Computed values

formula	symmetry	case	theory	valence band maximum below the vacuum level [eV]	lab value
LiO	Pnma	(010) surface, 9.8 Å film	DFT-r2SCAN	5.47	-
fluorite-type RaF₂(110) slab	-	9.0 Å thick layer	DFT-PBEsol	6.31	-
Mn₂GeBr₆	C2/m	ultrathin sheet, 2-layer slab	HISS	7.18	-
Hf5SSe8Te	Cm	sheet, 1 layer	vdW-DF-cx	5.51	-
Sn₂S₃	P2₁/m	ultrathin sheet, 1-layer slab	DFT (LDA)	5.82	Sn2S3 (Pnma): ionisation energy 4.66 eV (single crystal, XPS valence band edge and secondary electron cutoff)
AgZnInSe₃(010) slab	Cm	8.3 Å thick layer	DFT-r2SCAN	5.81	-
Ga3PAs2	Cmc21	(110) surface, 11.6 Å film	DFT-PBEsol	5.10	-
Sc₂BiSbO₈(010) slab	Cmmm	10.4 Å thick layer	HISS	9.18	-
Mg₂SSe(010) slab	Pmmn	16.0 Å thick layer	SCAN	5.24	-
Mg2SeTe	P3m1	(11-20) surface, 11.0 Å film	DFT-r2SCAN	6.08	-
CdHgSeTe(112̄0) slab	R3m	8.9 Å thick layer	DFT-HSE06	5.79	-
Pb₂CdS₃(100) slab	Immm	8.0 Å thick layer	DFT-PBEsol	4.61	-